1. open-framework silicon (Si24) (space group Cmcm): r2SCAN+rVV10 K0 86 GPa [measured: bulk modulus 91 GPa (powder, synchrotron X-ray diffraction in a diamond anvil cell)]
2. ZrSiN2O (space group Cc): SevenNet-l3i5 (machine-learned potential) K0 139 GPa